DFT results

CuThNaS3 in Cmcm; r2SCAN; lowest optical phonon at the zone centre (negative if imaginary): 48.67 cm⁻¹
LiCs2SbBr6 in Amm2; PET-MAD-S 1.6 (machine-learned potential); lowest optical phonon at the zone centre (negative if imaginary): 24.02 cm⁻¹
W6SrO18 in P6/mmm; PET-MAD-S 1.6 (machine-learned potential); lowest optical phonon at the zone centre (negative if imaginary): -122.3 cm⁻¹
AlYIn2N4 in P3m1; SevenNet-0 (machine-learned potential); lowest optical phonon at the zone centre (negative if imaginary): 56.58 cm⁻¹
ordered In0.6Al0.4P0.4As0.6 in R3m; GFN1-xTB (tight binding); lowest optical phonon at the zone centre (negative if imaginary): 17.05 cm⁻¹
ordered In0.5Al0.5N in P3m1; PBE; lowest optical phonon at the zone centre (negative if imaginary): 144.5 cm⁻¹
wurtzite InAs, biaxially strained by +3% in the (0001) plane; PBE; lowest optical phonon at the zone centre (negative if imaginary): 40.22 cm⁻¹
ordered In0.5Al0.5P in P-4m2, biaxially strained by +0.5% in the (001) plane; PBE; lowest optical phonon at the zone centre (negative if imaginary): 100.8 cm⁻¹; mean electronic relative permittivity: 9.479; long-wavelength refractive index (mean over directions): 3.079; vs experimental value: In0.5Al0.5P (alloy, F-43m): refractive index 2.9251 (film, at 1735.21 nm, spectroscopic ellipsometry at 1.735 µm)